First-principles data

r²SCAN run on beryllium carbonate in Fddd, orthorhombic finished: density = 1.80 g/cm³, energy above competing phases = 76 meV/atom, cohesive energy = 5.97 eV/atom
r²SCAN run on BNaS2Ta2 in R-3m, rhombohedral, spin polarization neglected finished: formation energy = -1.16 eV per atom
HSE run on lanthanum yttrium selenide (La2Y4Se11) in Pm, monoclinic finished: computed band gap = 0.77 eV
r²SCAN run on NaMnO2 in P21/c finished: density = 4.33 g/cm³, energy above competing phases = 40 meV/atom, cohesive energy = 4.53 eV/atom [observed: NaMnO2 (β, Pmmn): density = 4.2 g/cm³]
r²SCAN+U+rVV10 run on ordered MnBr0.5Cl1.5 in P2_1, monoclinic finished: formation energy = -1.52 eV per atom
r²SCAN run on CaCr2Se4 in Fd-3m finished: volume = 24.3 Å³ per atom
r²SCAN run on lutetium oxychloride in P4/nmm, tetragonal finished: formation energy = -3.32 eV per atom [observed: LuOCl (R-3m): formation enthalpy = -987.3 kJ/mol (solution calorimetry in 1.000 N HCl)]
vdW-DF3-opt2 run on potassium barium antimonide (KBaSb) in P6_3/mmc, hexagonal finished: volume = 37.7 Å³ per atom
r²SCAN run on O46Sm30 in Cm, monoclinic (remark: 4f moments left out) finished: net magnetic moment = 0.00 μB per atom
r²SCANh run on BaGeTeO6 in P312 finished: volume = 14.6 Å³ per atom
r²SCAN run on magnesium nickel oxide (MgNi3O4) in Pm-3m, cubic finished: bulk modulus = 204 GPa
GGA-PBE run on rubidium lutetium bromide (RbLu2Br7) in P2_1/m, monoclinic finished: volume = 40.7 Å³ per atom
PBEsol+DMFT at 1200 K run on lanthanum magnesium vanadium oxide (La2MgVO6) in P2_1/c, monoclinic, double counting: following, kelvin: 1200 finished: magnetic ions' share of the states at the poorer edge of the gap by DMFT, taken as 0 if there is no gap or a wide band sets it = 78 %
r²SCAN run on platinum boride (Pt3B2) in R-3c, rhombohedral finished: volume = 12.3 Å³ per atom
r²SCAN run on Rb2Sr(O2)2Ne in I-42d finished: density = 4.01 g/cm³, energy above competing phases = 31 meV/atom, cohesive energy = 3.18 eV/atom
r²SCAN+rVV10 run on sodium nickel beryllium arsenide (NaNi2BeAs) in P4/nmm, tetragonal finished: computed band gap = 0.00 eV
r²SCAN run on sodium actinium oxide (NaAcO2) in R-3m, rhombohedral finished: volume = 17.5 Å³ per atom
r²SCAN run on cesium potassium nickel fluoride (Cs2KNiF6) in Fm-3m, cubic (remark: the magnetic order is undecided) finished: largest atomic moment = 0.83 μB, magnetisation = 0.07 T, lead of parallel spins over the best other order = 0.0 meV per magnetic atom
r²SCAN run on zirconium nickel antimonide (Zr6NiSb2) in P-62m, hexagonal finished: net magnetic moment = 0.00 μB per atom
GGA-PBE run on intermetallic LaZrSn in I4/mmm, tetragonal finished: computed band gap = 0.00 eV
PBE0 run on thallium hexafluoroantimonate in R-3, rhombohedral finished: net magnetic moment = 0.00 μB per atom
r²SCAN+rVV10 run on cesium iron telluride (Cs7Fe4Te8) in R3m, rhombohedral finished: formation energy = -0.86 eV per atom
r²SCAN+U run on potassium molybdenum oxide (K5Mo11O31) in P1, triclinic (remark: the magnetic order is undecided) finished: largest atomic moment = 0.97 μB, magnetisation = 0.04 T, size of the spin polarisation at Fermi level = 26 %, lead of parallel spins over the best other order = -50 meV per magnetic atom
r²SCAN+U run on lanthanum europium iron oxide (LaEuFe2O6) in Pmn2_1, orthorhombic finished: formation energy = -2.67 eV per atom